First-principles data

## TiNiGe2 in Pmn21, (100) surface, 5.8 Å film
PBEsol results
E_vac − E_F: 4.5 eV

## zinc-blende ZnS
AM05 results
longitudinal sound velocity v_l (polycrystalline): 5.408 km s⁻¹
isotropic aggregate V_S: 2.893 km s⁻¹
Debye characteristic temperature from elastic data: 358.0 K
experimental value: longitudinal speed of sound 5.36 km/s (sphalerite), transverse speed of sound 2.776 km/s (295 K, Voigt-Reuss-Hill average of measured elastic constants), Debye temperature 315 K (zincblende)

## HT-LiCoO₂, neutral cobalt vacancy (V_Co), 28 atoms/cell
r2SCAN results
total magnetic moment per cell: 3 Bohr magnetons
maximum spin magnetic moment on a single atom: 0.326 Bohr magnetons

## Ge1 Hf1 O8 Ti1 Zr1 in Pm
r2SCAN results
electron effective mass m*: 1.00 mₑ

## ordered TaAs₀.₅P₀.₅(0 1 0) surface in Imm2, 6.7 Å thick film
optB88-vdW results
remark: doubtful: it includes the strain energy of another functional's geometry
surface energy γ: 2.6 J/m2

## YCN in C2/m, (010) surface, 9.3 Å film
SevenNet-l3i5 (machine-learned potential) results
surface energy γ: 1.0 J/m2

## Sn3S5Se in P3m1, neutral Sn vacancy (site 1 of 3), 36-atom cell, from the pure elements
PBE+D3 results
remark: doubtful: it includes the strain energy of another functional's geometry
formation energy: 3.4 eV

## Al1 Cr1 Mo1 in I4mm
SevenNet-l3i5 (machine-learned potential) results
bulk modulus B: 171 GPa

## C1 Sn1 in R3m
LAK results
calculated widest DOS gap near the Fermi level E_F: 1.510 eV
calculated E_LUMO − E_HOMO: 1.510 eV

## In2GaSb3 in Pm, Te substituting for Sb (site 2 of 6), 1 in 12
LAK results
remark: doubtful: it includes the strain energy of another functional's geometry
substitutional energy: 0.0 eV

## Ge1 Hf3 O8 in P4̄3m, yttrium substitutional on hafnium (Y_Hf), 1 out of 6
SevenNet-0 (machine-learned potential) results
substitutional energy: 2.2 eV

## Cd1 Na2 Pb1 in F4̄3m
PBE results
formation energy from the elements: -0.2 eV atom⁻¹

## As2 La1 O8 Sc1 in I4̄m2
PBE results
bulk modulus B: 111 GPa

## Nb3Au in Pm-3n
PBEsol results
average DOS within approximately ±0.4 eV of the Fermi level: 1.163 states/eV per atom
polycrystalline shear modulus in the Voigt-Reuss-Hill approximation: 75.95 GPa
polycrystalline Young's modulus (Hill): 202.9 GPa
c11: 387.6 GPa
c12: 115.2 GPa
c44: 50.30 GPa

## Al1 As3 Ga1 In1(112̄0) surface in P3m1, 10.3 Å thick film
r2SCAN+rVV10 results
remark: doubtful: it includes the strain energy of another functional's geometry
surface energy γ: 0.8 J/m2

## D022 VPd3 in I4/mmm, (100) surface, 5.7 Å film
PBE+rVV10L results
average DOS within approximately ±0.2 eV of the Fermi level: 1.098 states/eV per atom
spin polarisation near the Fermi level: 57.73 %
maximum spin magnetic moment on a single atom: 1.622 Bohr magnetons

## Ga3 O8 Sc1 Zn2 in R3̄m
r2SCAN+D3(BJ) results
formation energy from the elements: -2.3 eV atom⁻¹

## Co3 Ni1 Ta8 in P422
PBEsol results
average DOS within approximately ±0.4 eV of the Fermi level: 0.922 states/eV per atom

## ordered Mg₀.₈₇₅Zn₀.₁₂₅S in Cmmm, silver substitutional on magnesium (Ag_Mg) (site 1 of 4), 1 out of 21
LDA results
total magnetic moment per cell: 0.972 Bohr magnetons
maximum spin magnetic moment on a single atom: 0.182 Bohr magnetons

## L10 PdPt in P4/mmm, (101) surface, 11.2 Å film
PBE results
average DOS within approximately ±0.2 eV of the Fermi level: 1.937 states/eV per atom

## ordered W₀.₅Mo₀.₅Te₂, phosphorus substitutional on tellurium (P_Te) (site 2 of 4) in a sheet, dopant: P, 6.25%
PBEsol results
separation of the outermost nuclei along the surface normal: 4.212 Å
average nearest-neighbor distance at the 3-coordinate dopant site: 2.437 Å
relative change in area per atom: -1.852 %

## Mn1 Na1 Sb1 in P4/nmm, neutral antimony on the sodium site (Sb_Na), 24 atoms/cell
PBEsol results
average outward relaxation of the first-neighbor shell around the defect: -0.014 Å
largest atomic shift in the host crystal: 0.152 Å

## Al1 Au1 Ga1 in I4̄m2, lithium substitutional on gallium (Li_Ga), +4.5% biaxial strain in the (001) plane, 1/8 doping
PBEsol results
substitutional energy: -0.2 eV

## ordered PbS₀.₆Se₀.₄(112̄0) surface in R3̄m, 4.2 Å thick film
PBEsol results
IP: 4.8 eV